crystal, space group, method, volume [Å³ per atom], measured
monoclinic Ni₄CrCl₁₀, "C2/m, monoclinic", r2SCAN+U+rVV10, 20.1, -
trigonal KNaSO₄, "P31c, trigonal", r²SCAN, 15.9, KNaSO4 (P3m1): volume 13.96 Å³/atom (diffraction)
rhombohedral PbHgO₂, "R3̄m, rhombohedral", r²SCAN, 20.7, -
ScBS3, P21, r2SCANh, 20.3, -
tetragonal Mg₂Co₄GeO₈, "I4/mmm, tetragonal", r2SCAN+U, 10.1, -
rutile ferrous fluoride, "P4₂/mnm, tetragonal", r2SCAN+U, 12.2, volume 12.17 Å³/atom (diffraction)
hexagonal ZrCu₂Be₃, "P6/mmm, hexagonal", r²SCAN, 11.7, -
orthorhombic TiFe₆Al₆, "Immm, orthorhombic", r²SCAN, 13.4, -
CsScMo2O8, P-3m1, r²SCAN, 19.9, -
MnPtAs, F-43m, GGA-PBE, 18.1, -
Li2CdGe, F-43m, r²SCAN, 16.7, -
cubic CuInCr₄Se₈, "F4̄3m, cubic", r²SCAN, 21.5, -
rhombohedral Cs₃YF₆, "R3̄c, rhombohedral", r²SCAN, 24.0, Cs3YF6 (I4/mmm): volume 23.21 Å³/atom (diffraction)
monoclinic Lu₄AgCu₃O₁₂, "Pm, monoclinic", r²SCAN, 11.8, -
ThNiSn, Pnma, r²SCAN, 21.9, ThNiSn (F-43m): volume 23.31 Å³/atom (diffraction)
rhombohedral LaCo₃H, "R3m, rhombohedral", r²SCAN, 15.0, -
tetragonal lithium strontium vanadate, "I4̄, tetragonal", r²SCAN, 13.7, -
LiFePdF6, P-421m, r2SCAN+U, 12.0, -
trigonal La₆Ru₃I₂, "P3̄m1, trigonal", GGA-PBEsol, 29.9, -
orthorhombic Li₂AgTaTe₄, "I222, orthorhombic", r2SCAN+rVV10, 29.6, -
cubic YbAu₂In, "Fm3̄m, cubic", GGA-PBE, 21.7, volume 20.18 Å³/atom (diffraction)
monoclinic technetium tetrachloride, "P2/c, monoclinic", r2SCAN+rVV10, 24.3, TcCl4 (Pbca): volume 24.69 Å³/atom (diffraction)
orthorhombic NaTl₂LuF₆, "Pmma, orthorhombic", r²SCAN, 16.9, -
KNaMnS6, R3, r²SCAN, 21.5, -
cubic MgCu₄Si, "F4̄3m, cubic", r²SCAN, 13.1, -
tetragonal potassium uranate, "I4/mmm, tetragonal", r²SCAN, 17.8, volume 17.62 Å³/atom (diffraction)
cubic magnesium hexafluorozirconate, -, GGA-PBEsol, 15.9, -
monoclinic RhI₂Cl, "C2/c, monoclinic", r2SCAN+rVV10, 29.1, -
rhombohedral lithium aluminum disulfide, "R3̄m, rhombohedral", r2SCANh, 15.8, -
hexagonal Na₄Te₂(CO₃), "P6̄m2, hexagonal", r²SCAN, 21.0, -
orthorhombic KFe₄Se₄, "Amm2, orthorhombic", r2SCAN+rVV10, 23.3, -
α-cesium hydrogen difluoride, -, r²SCAN, 18.3, -